Crystal & Theory & Volume per atom [Å^3/atom] & measured \\
\hline
zincblende magnesium telluride & TM & 33.1 & MgTe (P63mc): volume = 33.00 Å³/atom (diffraction) \\